Simulation summary

| crystal | space group | case | method | remark | result | expt. |
|---|---|---|---|---|---|---|
| zinc-blende AlAs | - | applied [110]–[001] shear of +6.75% | PBE | - | computed band gap 1.1 eV | unstrained AlAs (F-43m): band gap 2.13 eV (indirect) |
| Sr$_2$YNi$_3$O$_7$ | Pmm2 | - | PBE+U | - | volume 13 Å³/atom | - |
| Gd$_4$ScRu$_{24}$ | I$\bar{4}$3m | - | PBE+U | - | lattice constant a 9.721 Å | - |
| VMo$_2$N$_3$ | P$\bar{6}$m2 | - | SevenNet-0 (machine-learned potential) | - | bulk modulus 304 GPa | - |
| SiO2 | C2221 | +1% biaxial strain in the (001) plane | PBEsol | - | volume 14 Å³/atom | unstrained SiO2 (C2221): volume 15.08 Å³/atom (diffraction) |
| wurtzite BeS | - | - | AM05 | - | hole mass (harmonic mean over directions) 0.579 m_e | - |
| WPCl | - | ultrathin sheet | PBEsol | - | lowest optical phonon at the zone centre (negative if imaginary) 220.6 cm⁻¹ | - |
| LiCuBr2 | P-4m2 | +1.5% biaxial strain in the (001) plane | r²SCAN+D3(BJ) | - | volume 22 Å³/atom | - |
| NbCo$_6$Ge$_6$ | P6/mmm | - | PBEsol | - | energy of formation -0.3 eV/atom | - |
| SrSnTi2O6 | P4/mmm | at 8 GPa | PBEsol | - | change in volume -3.810 % | - |
| ScGaAl$_2$N$_4$ | Cm | at p = 7.5 GPa | PBE | - | computed band gap 3.2 eV | - |
| AgSnAs | P4$_2$/mmc | in the unit cell of AgPbAs | PBEsol | - | density of states within about 0.2 eV of the Fermi level 0.311 states/eV per atom | - |
| hcp Au | P6$_3$/mmc | - | PBEsol | - | volume 17 Å³/atom | volume 17.77 Å³/atom (diffraction) |
| MgAl$_2$SnO$_6$ | R32 | - | PBEsol | - | volume 10 Å³/atom | - |
| InGaN$_2$ | P3m1 | (11$\bar{2}$0)-plane biaxial strain: +3% | r2SCAN | doubtful: the gap is so narrow that the bands may be inverted | hole mass (harmonic mean over directions) 0.131 m_e | - |
| MoAsI | P$\bar{6}$m2 | - | r2SCAN | - | density of states within about 0.2 eV of the Fermi level 1.007 states/eV per atom | - |